DFT results

- La2CoPtO6 [R-3]: DFT (r2SCAN) volume 12.4 Å³ per atom
- LiAgAl2Se4 [I-4]: DFT (r2SCAN) volume 23.9 Å³ per atom
- Ba₂LaTi₂O₇ [I4/mmm]: DFT (r2SCAN) volume 13.9 Å³ per atom
- Zr₂Te₃Cl₄ [Cm]: r2SCAN+rVV10 volume 30.5 Å³ per atom
- CaZrO₃ [R3̄c]: hybrid DFT (HSE06) volume 13.1 Å³ per atom; vs experiment: CaZrO3 (Pm-3m): volume = 12.99 Å³/atom (diffraction)
- TaNbSe [P4/nmm]: optB86b-vdW volume 18.7 Å³ per atom
- FeClF [P4₂/mmc]: r2SCAN+U volume 17.1 Å³ per atom
- CsCuCl₃ [P6₁22]: r2SCAN+rVV10 volume 26.4 Å³ per atom; vs experiment: volume = 26.94 Å³/atom (diffraction)
- SbTeO₅F [Imma]: DFT (r2SCAN) volume 16.5 Å³ per atom
- RbSnF₃ [R3̄]: r2SCAN+rVV10 volume 20.2 Å³ per atom; vs experiment: RbSnF3 (P21/c): volume = 20.64 Å³/atom (296 K, diffraction)
- Fe₅CrO₈ [C2/m]: r2SCAN+U volume 10.7 Å³ per atom
- YNi [Cmcm]: DFT (r2SCAN) volume 20.1 Å³ per atom; vs experiment: YNi (Pnma): volume = 20.34 Å³/atom (diffraction)
- Al₃Cr₅O₁₂ [R3]: r2SCAN+U volume 9.3 Å³ per atom
- Ba₂BiO₃I [P3m1]: r2SCANh volume 31.9 Å³ per atom
- PdSe₂Cl₆ [P1̄]: r2SCAN+rVV10 volume 26.1 Å³ per atom; vs experiment: PdSe2Cl6 (C2/c): volume = 26.91 Å³/atom (diffraction)
- CsInBiSb [Pc]: r2SCAN+rVV10 volume 42.7 Å³ per atom
- HfTiNb₂Ru₄ [P4/mmm]: DFT-PBE volume 15.9 Å³ per atom
- ScNiAs [P6̄2m]: DFT-PBE volume 15.4 Å³ per atom
- RbLi₂Sb [Fm3̄m]: r2SCAN+rVV10 volume 25.0 Å³ per atom
- CsMnIO₆ [P312]: DFT (r2SCAN) volume 16.8 Å³ per atom
- Bi2CoFeO6 [I4mm]: r2SCAN+U volume 13.2 Å³ per atom
- Y₃MgH₄ [P4/mmm]: DFT (r2SCAN) volume 15.7 Å³ per atom
- LiScZrO4 [P2/c]: DFT (r2SCAN) volume 12.2 Å³ per atom
- Y12Ni2Zn5 [Immm]: DFT (r2SCAN) volume 25.5 Å³ per atom
- EuReB₄ [Cmmm]: DFT (r2SCAN) volume 10.7 Å³ per atom
- BaLaCuFeO₅ [Pmmm]: r2SCAN+U volume 13.3 Å³ per atom
- Ni₃I₂O₁₂ [P3̄]: r2SCAN+U volume 11.7 Å³ per atom
- Y₂CH₂ [P3̄m1]: DFT (r2SCAN) volume 14.0 Å³ per atom; vs experiment: volume = 13.88 Å³/atom (diffraction)
- W₃Te₂S₁₅ [P1]: r2SCAN+rVV10 volume 24.9 Å³ per atom
- Nd₄N₂S₃ [Pnnm]: DFT-PBE volume 22.7 Å³ per atom
- LuTiTaO₆ [Cc]: DFT-PBE volume 11.8 Å³ per atom
- Nb2Ir2GaGe [P-4m2]: DFT-PBE volume 18.3 Å³ per atom